trigonal VHgCl2 (P-3m1, No. 164) was studied in r2SCAN+U+rVV10, where its atomic volume equals 24.6 Å³ per atom.
Experiment gives C6H3KN8O9 (P-1) a volume of 11.84 Å³/atom (293 K, diffraction). C6H3KN8O9 (P-1) was studied in r2SCAN+rVV10, where its atomic volume equals 11.0 Å³ per atom.
rhombohedral Ga2LiRbCl8 (R-3, No. 148) was studied in r2SCAN+rVV10, where its atomic volume equals 25.0 Å³ per atom.
tetragonal Zr2ScSi2 (P4/mbm, No. 127) was studied in r2SCAN meta-GGA, where its atomic volume equals 18.8 Å³ per atom.
Rb3Cd2CrCl9 (C2/m) was studied in r2SCAN+U+rVV10, where its atomic volume equals 26.8 Å³ per atom.
HfTaMoO6 (P-31c) was studied in r2SCAN+U, where its atomic volume equals 12.1 Å³ per atom.
Within r2SCAN+rVV10, monoclinic C32H24N2O8Rh2 (C2/m, No. 12) is found to have an atomic volume of 11.5 Å³ per atom.
Within r2SCAN meta-GGA, hexagonal Sn3Zn6Y2 (P-62m, No. 189) is found to have an atomic volume of 20.5 Å³ per atom.
orthorhombic FeMo3B3 (Cmcm, No. 63) was studied in r2SCAN meta-GGA, where its atomic volume equals 10.3 Å³ per atom.
monoclinic MgV2O10P2 (C2, No. 5) was studied in r2SCAN+U, where its atomic volume equals 12.3 Å³ per atom.
tetragonal Ru4Mg17La2 (I-42m, No. 121) was studied in r2SCAN meta-GGA, where its atomic volume equals 21.4 Å³ per atom.
hexagonal Rh2Zr (P63/mmc, No. 194) was studied in r2SCAN meta-GGA, where its atomic volume equals 16.0 Å³ per atom.
Within r2SCAN+U, hexagonal Ru2FeBa3O9 (P63mc, No. 186) is found to have an atomic volume of 13.4 Å³ per atom.
K3AcSc2Te6 (C2/m) was studied in r2SCAN+rVV10, where its atomic volume equals 35.0 Å³ per atom.
Within r2SCAN+rVV10, triclinic ScPSe3S (P-1, No. 2) is found to have an atomic volume of 24.7 Å³ per atom.
orthorhombic CuPt2Pd5 (Immm, No. 71) was studied in r2SCAN meta-GGA, where its atomic volume equals 14.6 Å³ per atom.